Simulation summary

We ran PBEsol on HSE06 bands+SOC on In2AlBN4 [I-4] and found that its basal-plane hole mobility at room temperature is 44.88 cm²/Vs, its mobility of holes in the c direction at room temperature is 33.53 cm²/Vs, its hole mobility parallel to the applied stress at room temperature is 44.88 cm²/Vs and its average hole mobility perpendicular to the stress at room temperature is 39.21 cm²/Vs. We ran r2SCAN on BeNa$_{2}$GeS$_{4}$ [I$\bar{4}$, no. 82] and found that its ρ is 2.566 g/cm³, its average nearest-neighbor distance is 2.297 Å, its lattice parameter along the a axis is 6.227 Å, its unit-cell parameter c is 8.540 Å and its average distance between S and its 2 nearest neighbours is 2.171 Å. When AlPt$_{3}$ [Fm$\bar{3}$m, no. 225] (cell parameters taken from Cu$_{3}$Al) is calculated with SCAN, the DOS near E$_{F}$ (about ±0.2 eV) is 0.502 states/eV per atom and the mean magnitude of the group velocity on the Fermi surface is 4.413 10⁵ m/s. When SiGe$_{4}$C [P3m1, no. 156] (under uniaxial strain of +0.75% in the [1$\bar{1}$00] direction) is calculated with PET-MAD-S 1.6 (machine-learned potential) (remark: without LO-TO splitting), the highest phonon wavenumber at q = 0 (without LO–TO splitting) is 639 cm^-1. We ran MACE-MPA-0 (machine-learned potential) on ordered Sr$_{0.5}$Ca$_{0.5}$Al$_{2}$O$_{4}$ [F$\bar{4}$3m, no. 216] and found that its V/N is 12 A^3/atom. When VWSi2C4 [P3m1] is calculated with PET-OMAD-S (machine-learned potential), the C44 is 44.05 GPa, the polycrystalline Poisson's ratio ν (Hill average) is 0.345, the longitudinal sound velocity v$_{l}$ (polycrystalline) is 7.119 km/s, the polycrystalline transverse sound velocity is 3.466 km/s and the Θ$_{D}$ (elastic) is 519.3 K. We ran TASK on ordered ZnS$_{0.5}$Se$_{0.5}$ [P3m1, no. 156] (+1% (0001) biaxial strain, out-of-plane dimension fixed) and found that its calculated smallest valence-to-conduction band gap at the same k-point is 3.100 eV. We ran rVV10 on Sn$_{2}$HfTe$_{6}$ [P$\bar{3}$m1, no. 164] (+2% (0001) biaxial strain, out-of-plane dimension fixed) (remark: without LO-TO splitting) and found that its highest phonon wavenumber at q = 0 (without LO–TO splitting) is 156 cm^-1. When kesterite SnZnCu$_{2}$Se$_{4}$ [I$\bar{4}$, no. 82] (+0.5% biaxial strain parallel to (100)) is calculated with PBEsol, the V/N is 23 A^3/atom. Experiment gives unstrained SnZnCu2Se4 (I-42m) a volume of 22.93 Å³/atom (diffraction). When WP$_{2}$ [C2/m, no. 12] (+1.8% shear deformation between [100] and [010]) is calculated with LDA, the DOS near E$_{F}$ (about ±0.2 eV) is 0.289 states/eV per atom. When Li2BiSbSe4 [P2/m] is calculated with PBEsol, the hole effective mass (harmonic mean over directions) is 0.726 m_0, the Voigt–Reuss–Hill shear modulus is 25.56 GPa, the polycrystalline Young's modulus (Hill) is 63.86 GPa, the polycrystalline Poisson's ratio ν (Hill average) is 0.249 and the longitudinal sound velocity v$_{l}$ (polycrystalline) is 3.575 km/s. When LiAgTe [Pnma, no. 62] (cell parameters taken from NaLiTe) is calculated with HISS, the calculated smallest valence-to-conduction band gap at the same k-point is 1.929 eV. We ran PBEsol on BiZn$_{3}$Sr$_{3}$As$_{2}$H$_{3}$ [R3, no. 146] (10 GPa) (remark: without LO-TO splitting) and found that its highest phonon wavenumber at q = 0 (without LO–TO splitting) is 1289 cm^-1. When PbSi$_{7}$ [Cmm2, no. 35] is calculated with PET-OMAD-S (machine-learned potential), the heat of formation is 0.2 eV/atom. When NiSi$_{2}$ [Fm$\bar{3}$m, no. 225] (+3.6% biaxial strain parallel to (111)) is calculated with r2SCAN, the V/N is 14 A^3/atom. Measurements on unstrained NiSi2 (Fm-3m) find a volume of 13.17 Å³/atom (diffraction). When ScGaSeTe$_{2}$ [R$\bar{3}$m, no. 166] is calculated with r²SCAN+rVV10, the ρ is 5.552 g/cm³, the average nearest-neighbor distance is 2.766 Å, the lattice parameter along the a axis is 3.959 Å, the unit-cell parameter c is 59.34 Å and the average nearest-neighbor distance at the 6-coordinate Ga site is 2.794 Å.